Q: What does HSE06 give for the (0 1 0) facet of AgCa5 (#12) (7.7 Å film)?
A: The calculated bandgap energy is 0.00 eV.

Task: estimate the rVV10 result for a sheet of Hf4PtS10 (C2/m) (1 layer).
Answer: hole effective mass (harmonic mean over directions) 0.434 m_e

Task: estimate the GGA-PBEsol result for a neutral niobium-site vacancy in Nb2LiO4 (#58) (28-atom cell, from the pure elements).
Answer: formation enthalpy 4.05 eV

Q: What does GGA-PBEsol give for the (11-20) facet of La2Ag2SiSn (#156) (9.3 Å film)?
A: The calculated bandgap energy is 0.00 eV.

Task: estimate the GGA-PBEsol result for the (0001) surface of Sc4Co2Au (R-3m) (7.1 Å film).
Answer: DOS within ~0.2 eV of EF 0.864 states/eV per atom

Q: What does GAM give for cadmium selenide (#136)?
A: The compression modulus is 35 GPa.
Experimentally, CdSe (wurtzite, P63mc) has a bulk modulus of 53 GPa.

Q: What does PET-MAD-S 1.6 (machine-learned potential) give for the (11-20) facet of Ag2PdBa (#166) (4.6 Å film)?
A: The surface energy γ is 0.75 J m-2.

Task: estimate the LDA result for the (1 1 0) facet of CoSc (#221) (8.7 Å film).
Answer: max. atomic spin moment ms 0.195 Bohr magnetons